According to r²SCAN, a (101̄0)-oriented surface of MgZrAl (P6̄2m, no. 189) (t_film = 13.6 Å) has a WF of 3.88 eV.

According to r²SCAN, the (010) surface of TiRu3P2 (Pmc21) (13.6 Å film) has a WF of 3.98 eV.

According to r²SCAN, a (112̄0)-oriented surface of PtPd₃ (P6̄m2, no. 187) (t_film = 5.5 Å) has a WF of 5.18 eV.

According to PBEsol, a (101)-oriented surface of SrPd₄Si₄ (I4/m, no. 87) (t_film = 8.0 Å) has a WF of 4.55 eV.

At the PBEsol level, a (110)-oriented surface of La₂AsSe (P4/mmm, no. 123) (t_film = 15.2 Å) shows a WF of 2.84 eV.

According to HSE06, a (100)-oriented surface of Ti₂RuSi₂ (P4/mbm, no. 127) (t_film = 12.3 Å) has a WF of 4.37 eV.

According to GAM, a (100)-oriented surface of MoPt₄ (I4/m, no. 87) (t_film = 12.4 Å) has a WF of 5.03 eV.

According to PBEsol, the (101) surface of TiCo5Al4 (P4/mmm) (11.2 Å film) (remark: doubtful: the cells may be in different spin or electronic states, so their differences needn't come from the stated change) has a WF of 4.19 eV.

According to AM05, a (112̄0)-oriented surface of MgTi₂C (R3̄m, no. 166) (t_film = 9.2 Å) has a WF of 2.71 eV.

At the r2SCAN+SOC level, a (112̄0)-oriented surface of SrTiSn₃ (P6₃/mmc, no. 194) (t_film = 10.4 Å) shows a WF of 4.14 eV.

At the r²SCAN level, a (10-11) film of HfB2 (about 15 Å thick, with Zr for the outermost Hf) shows a WF of 4.05 eV.

At the HSE06 level, a (100)-oriented surface of NiNbO₄ (C2/m, no. 12) (t_film = 11.4 Å) shows a WF of 7.01 eV.

At the PBEsol level, a (001)-oriented surface of TiAs (P2₁3, no. 198) (t_film = 7.5 Å) shows a WF of 4.07 eV.

At the PBEsol level, a (110)-oriented surface of Ta₃Ru (Fm3̄m, no. 225) (t_film = 6.8 Å) shows a WF of 4.66 eV.

According to r2SCAN+rVV10, a (100)-oriented surface of PdCrO₄ (Cmmm, no. 65) (t_film = 9.4 Å) has a WF of 7.21 eV.

According to PBEsol, a thin (112̄0)-oriented layer of BaPdAgZn (around 9 angstroms thick, outermost silver swapped out for magnesium) has a WF of 3.08 eV.

According to HSE06, a (100)-oriented surface of Nb₆VPt (I4/mmm, no. 139) (t_film = 11.4 Å) has a WF of 4.47 eV.

At the TM level, the (100) surface of LaZrSi (P4/nmm) (4.3 Å film) shows a WF of 2.90 eV.

At the HSE06 level, a (110)-oriented surface of MgY₃Pd₂CuAl₂ (Amm2, no. 38) (t_film = 3.8 Å) shows a WF of 2.81 eV.

At the r²SCAN level, a (110)-oriented surface of FePt₂Zn (P4/mmm, no. 123) (t_film = 3.9 Å) shows a WF of 4.96 eV.

According to SOGGA, a (112̄0)-oriented surface of Sr₂CaAg₃ (P3̄m1, no. 164) (t_film = 8.0 Å) has a WF of 2.67 eV.

At the LDA level, a 2D slab of 1T-TiTe₂ (P3̄m1, no. 164) (2L) shows a WF of 5.11 eV. In experiments on TiTe2 (1T-CdI2 type, P-3m1), the work function is 5.5 eV ((001) face, very-low-energy electron diffraction).

According to r²SCAN, the (001) surface of Ba4TeI4 (C2/m) (10.3 Å film) has a WF of 2.38 eV.

According to r²SCAN, a (110)-oriented surface of Nb₃Ir₄Zn (P4/mmm, no. 123) (t_film = 8.1 Å) has a WF of 4.60 eV.

At the HSE06 level, a (110)-oriented surface of Y₃Zn₂Si₄ (C2/m, no. 12) (t_film = 11.3 Å) shows a WF of 3.45 eV.

At the HSE06 level, a (100)-oriented surface of Pt₈Ni (I4/mmm, no. 139) (t_film = 4.1 Å) (remark: doubtful) shows a WF of 4.93 eV.

At the mBEEF level, the (100) surface of Ni6SnTe2 (I4mm) (7.5 Å film) shows a WF of 4.66 eV.

At the PBEsol level, a thin (110)-oriented layer of NbPd₂ (around 9 angstroms thick, outermost niobium swapped out for titanium) shows a WF of 4.59 eV.

According to r2SCAN+rVV10+SOC, a (100)-oriented surface of UWC₂ (Pnma, no. 62) (t_film = 11.2 Å) has a WF of 3.92 eV.

At the r2SCAN+rVV10+SOC level, the (11-20) surface of Zr4Sn2CN (P-3m1) (6.6 Å film) shows a WF of 3.56 eV.

At the HSE06 level, the (11-20) surface of HfNb2VN4 (P3m1) (5.9 Å film) shows a WF of 3.72 eV.

According to HSE06, a (001)-oriented surface of Ti₂TaW₂Mo₄ (C2/m, no. 12) (t_film = 13.4 Å) has a WF of 4.64 eV.